First-principles data

With r²SCANh, we obtain for zinc-blende GaP in F-43m a Debye temperature of 459 K. When GaP (F-43m) is measured, the Debye temperature is 456 K (zincblende).

Calculations on orthorhombic BaI2 in Pnma with PBE+D3 yield a ΔE_f of -1.86 eV atom⁻¹. Experiment gives it a formation enthalpy of -602 kJ/mol (298 K).

Calculations on B2 cobalt aluminide with rev-vdW-DF2 yield an incompressibility of 187 GPa. As measured, it has a bulk modulus of 162 GPa (CsCl type).

With SCAN, we obtain for KBaB5O9 in No. 14 a cell volume per atom of 12.4 A^3/atom. When KBaB5O9 (P21/c) is measured, the volume is 12.29 Å³/atom (296 K, diffraction).

With BEEF-vdW, we obtain for CsLu7Se11 in Cmce a ΔE_f of -1.80 eV atom⁻¹.

Calculations on ruthenium diselenide in No. 205 with BLYP yield a ΔE_f of -0.31 eV atom⁻¹. Measurements on it find a formation enthalpy of -160 kJ/mol (at 298 K, from decomposition pressures).

With DFT-PBE, we obtain for L21 Ni2NbAl a cell volume per atom of 13.5 A^3/atom.

With DFT-PBEsol, we obtain for CsSmCdSe3 in No. 63 a ΔE_f of -1.36 eV atom⁻¹.